{"compound": "InGaS3", "space_group": "Cmc21", "system": "+1.5% biaxial strain in the (010) plane", "method": "r²SCAN+D3(BJ)", "theoretical direct band gap [eV]": 2.131, "experiment": "unstrained InGaS3 (P61): band gap = 2.73 eV (imaging spectroscopic ellipsometry)"}
{"compound": "Zn2Ga3ScO8", "space_group": "R-3m", "system": "on the lattice of Zn2Ga3AlO8", "method": "DFT (LDA)", "theoretical direct band gap [eV]": 2.946}
{"compound": "β-cristobalite SiO2", "space_group": "I-42d", "system": "+3% strain applied along the [100] axis", "method": "RS-DDH", "theoretical direct band gap [eV]": 10.07, "experiment": "unstrained SiO2 (P42/mnm): optical gap = 8.75 eV (single crystal, 290 K, optical absorption threshold)"}
{"compound": "Mg4ZnSe5", "space_group": "R3m", "system": "3 GPa", "method": "HISS", "theoretical direct band gap [eV]": 3.686}
{"compound": "BeHgS2", "space_group": "Cm", "system": "+1.5% biaxial strain in the (001) plane", "method": "DFT-HSE06", "theoretical direct band gap [eV]": 2.087}
{"compound": "ZnZrF6", "space_group": "R-3", "method": "DFT-HSE06", "theoretical direct band gap [eV]": 8.857}
{"compound": "NaCa2CsCl6", "space_group": "R3", "system": "with the lattice vectors of NaSr2CsCl6", "method": "LMBJ", "theoretical direct band gap [eV]": 7.081}
{"compound": "scheelite-type YVO4", "system": "+2% uniaxial deformation along [001], cell otherwise fixed", "method": "DFT-HSE06", "theoretical direct band gap [eV]": 4.404, "experiment": "unstrained YVO4 (zircon, I41/amd): band gap = 3.8 eV (single crystal, optical absorption and reflectance)"}
{"compound": "Rb2MgH4", "space_group": "I4/mmm", "system": "with the lattice vectors of Cs2MgH4", "method": "evGW@r²SCAN", "theoretical direct band gap [eV]": 6.610}
{"compound": "PdO2", "space_group": "R-3m", "system": "with the lattice vectors of NiO2", "method": "DD-RSH-CAM", "theoretical direct band gap [eV]": 3.781}
{"compound": "Li2Ba2SbAs", "space_group": "P-6m2", "method": "DFT (LDA)", "theoretical direct band gap [eV]": 0.718}
{"compound": "GeTiO4", "space_group": "Pmma", "system": "with the lattice vectors of HfTiO4", "method": "SCAN0", "theoretical direct band gap [eV]": 4.734}